DFT-PBE predicts that scandium tantalate (P2/c) (on the lattice of LuTaO4) has a computed smallest valence-to-conduction band gap at the same k-point of 3.743 eV. GLLB-SC gives ordered Cd₀.₅Hg₀.₅S (Cm) a computed smallest valence-to-conduction band gap at the same k-point of 1.101 eV. revPBE+D3(BJ) predicts that ordered Cs₀.₅Rb₀.₅GeCl₃ (Pm) (+0.8% uniaxial strain along [100]) has a computed smallest valence-to-conduction band gap at the same k-point of 3.791 eV. r²SCAN+D3(BJ) predicts that Sn3S2Se4 (P3m1) (+1.5% uniaxial strain along [1-100]) has a computed smallest valence-to-conduction band gap at the same k-point of 1.303 eV. HSE06@PBE predicts that molybdenum sulfide selenide (P3̄m1) (+1.6% biaxial strain in the (0001) plane, other dimensions held) has a computed smallest valence-to-conduction band gap at the same k-point of 0.977 eV. DFT-PBE predicts that BiPSe4 (Cmcm) has a computed smallest valence-to-conduction band gap at the same k-point of 0.196 eV. GLLB-SC gives tantalum(V) nitride (Imm2) (-3% biaxial strain in the (001) plane) a computed smallest valence-to-conduction band gap at the same k-point of 2.632 eV. GW (G0W0 from PBE) gives B20 RuGe (remark: doubtful: the step to a band edge, which was taken from another method's bands, may not hold here) a computed smallest valence-to-conduction band gap at the same k-point of 0.356 eV. In the lab, it shows a band gap of 0.15 eV (B20 cubic, ceramic, electrical resistivity).